Calculated properties

Cu1 Ga1 Ge1 S4 (#82) / DFT-r2SCAN / V/N: 20.2 Å³ per atom
F5 Hg5 O2 (#12) / r2SCAN+rVV10 / V/N: 14.9 Å³ per atom
Be1 S2 Zn1 (#160) / DFT-r2SCAN / V/N: 17.0 Å³ per atom
rock-salt YS (Fm-3m) / DFT-r2SCAN / V/N: 21.1 Å³ per atom [measured: volume = 20.65 Å³/atom (diffraction)]
B1 Co4 Nd1 (#191) / DFT-r2SCAN / V/N: 12.8 Å³ per atom [measured: volume = 12.84 Å³/atom (diffraction)]
Cu1 Ir1 O4 (#65) / DFT-r2SCAN / V/N: 10.2 Å³ per atom
AuCu3-type YIn3 (Pm-3m) / DFT-r2SCAN / V/N: 24.6 Å³ per atom [measured: volume = 24.33 Å³/atom (diffraction)]
Fe4Co8Ga3Ge (R-3m) / DFT-r2SCAN / V/N: 11.4 Å³ per atom